BaAl2Ti2O8 in P-3 by HSE06 hybrid DFT → computed largest gap near E_F 6.566 eV, computed HOMO-LUMO energy gap ΔE_HL 6.566 eV
orthorhombic FrHO in Cmc2_1, O-site S (S_O), 8.33% S by HSE06 hybrid DFT → computed largest gap near E_F 2.929 eV, computed HOMO-LUMO energy gap ΔE_HL 2.929 eV
monoclinic Bi2Sb2Se3Te3 in C2/m, neutral Bi antisite on the Se site (Bi_Se) (6-fold site), 30-atom cell by HSE06+D3(BJ) → computed largest gap near E_F 0.286 eV, computed HOMO-LUMO energy gap ΔE_HL 0.000 eV
monoclinic N8Sc5Y3 in Pm by HSE06 hybrid DFT → computed largest gap near E_F 0.931 eV, computed HOMO-LUMO energy gap ΔE_HL 0.931 eV
trigonal La2PoS2 in P-3m1, Po-site Bi (Bi_Po), 16.7% Bi by DFT (PBEsol) (remark: doubtful: the moment doesn't fit the electron count, so bands are partly filled on this k-mesh) → computed largest gap near E_F 1.177 eV, computed HOMO-LUMO energy gap ΔE_HL 0.000 eV
orthorhombic CdHg3Te8Zn4 in Pmm2, neutral missing Te atom (v_Te) (next to 1 Cd, 2 Hg and 1 Zn), 32-atom cell by DFT-LDA → computed largest gap near E_F 0.238 eV, computed HOMO-LUMO energy gap ΔE_HL 0.238 eV
triclinic AuI4NaO12 in P1, I-site Mo (Mo_I) (site 2 of 4), 1 in 8 by HISS → computed largest gap near E_F 2.575 eV, computed HOMO-LUMO energy gap ΔE_HL 2.575 eV, total spin magnetic moment of the cell 1 μ_B, largest local magnetic moment (spin contribution) 0.603 μ_B; vs lab value: undoped AuI4NaO12 (P1): band gap = 2.6 eV
monoclinic CdS2Te3Zn4 in Cm, neutral missing Zn atom (v_Zn) (site 1 of 4), 30-atom cell by vdW-DF-cx → computed largest gap near E_F 1.027 eV, computed HOMO-LUMO energy gap ΔE_HL 0.000 eV
monoclinic AsITe in P2_1/m, neutral As antisite on the I site (As_I), 24-atom cell by rVV10 → computed largest gap near E_F 0.889 eV, computed HOMO-LUMO energy gap ΔE_HL 0.000 eV
triclinic Al12As2GeP7Sb2 in P1, middle pair by HSE06 hybrid DFT → computed largest gap near E_F 0.912 eV, computed HOMO-LUMO energy gap ΔE_HL 0.000 eV
MgHg3Te4 in Pmn21, neutral Mg vacancy, 32-atom cell by TASK → computed largest gap near E_F 0.905 eV, computed HOMO-LUMO energy gap ΔE_HL 0.000 eV
tetragonal BrClSr in P4/nmm, neutral missing Cl atom (v_Cl), 24-atom cell by GW (G0W0 from HSE06) → computed largest gap near E_F 3.377 eV, computed HOMO-LUMO energy gap ΔE_HL 2.159 eV
monoclinic CrCuS3Sr in P2_1/m by LC-ωPBE → computed largest gap near E_F 5.981 eV, computed HOMO-LUMO energy gap ΔE_HL 5.981 eV, largest local magnetic moment (spin contribution) 2.975 μ_B
ilmenite-type GeMgO3 in R-3, O-site S (S_O), 1 in 24 by M05 → computed largest gap near E_F 5.886 eV, computed HOMO-LUMO energy gap ΔE_HL 5.886 eV; vs lab value: undoped GeMgO3 (Pbca): optical gap = 5.68 eV (polycrystal, 295 K, diffuse reflectance)
trigonal Cd2MgSTe2 in P3m1, Cd-site Hg (Hg_Cd) (next to 3 S and 1 Te), 1 in 8 by r2SCAN+D3(BJ) → computed largest gap near E_F 0.683 eV, computed HOMO-LUMO energy gap ΔE_HL 0.683 eV
BeO in P42/mnm by mTASK → computed largest gap near E_F 10.03 eV, computed HOMO-LUMO energy gap ΔE_HL 10.03 eV; vs lab value: BeO (wurtzite, P63mc): band gap = 10.6 eV
K2NiF4-type O4Sr2Ti, Sr-site Gd (Gd_Sr), 1 in 10 by r2SCANh → computed largest gap near E_F 3.003 eV, computed HOMO-LUMO energy gap ΔE_HL 0.000 eV; vs lab value: undoped O4Sr2Ti (Ruddlesden-Popper n=1 layered perovskite, tetragonal, I4/mmm): band gap = 3.33 eV (powder, UV-Vis diffuse reflectance)
monoclinic Ge6SSeTe4 in Pm, neutral Se antisite on the Ge site (Se_Ge) (next to 1 S), 24-atom cell by PBEsol0 → computed largest gap near E_F 0.852 eV, computed HOMO-LUMO energy gap ΔE_HL 0.852 eV
orthorhombic LiMnO2 in Fddd by HSE06 hybrid DFT → computed largest gap near E_F 3.581 eV, computed HOMO-LUMO energy gap ΔE_HL 3.581 eV, largest local magnetic moment (spin contribution) 3.446 μ_B; vs lab value: LiMnO2 (Pmmn): ordered moment = 3.69 μB (for Mn, 11 K, neutron powder diffraction)
S4Sb6Se2Te3, neutral Sb antisite on the S site (Sb_S) (site 3 of 4) in a sheet, 30-atom cell by DFT (PBEsol) → computed largest gap near E_F 0.420 eV, computed HOMO-LUMO energy gap ΔE_HL 0.000 eV
triclinic Hf3O12Sr4Ti in P-1, neutral missing O atom (v_O) (site 1 of 6), 40-atom cell by DD-RSH-CAM → computed largest gap near E_F 3.888 eV, computed HOMO-LUMO energy gap ΔE_HL 1.775 eV
rhombohedral O4Sc2Zn in R3m by DFT-LDA → computed largest gap near E_F 3.546 eV, computed HOMO-LUMO energy gap ΔE_HL 3.546 eV
monoclinic Cd3Mg2Se6Zn in Cm by HSE06 hybrid DFT → computed largest gap near E_F 2.211 eV, computed HOMO-LUMO energy gap ΔE_HL 2.211 eV
triclinic Ba2LaO6Ru in P-1, Ba-site Na (Na_Ba), 1 in 6 by DFT (PBEsol) (remark: not the ground state; doubtful: the cell isn't fully relaxed) → computed largest gap near E_F 0.358 eV, computed HOMO-LUMO energy gap ΔE_HL 0.000 eV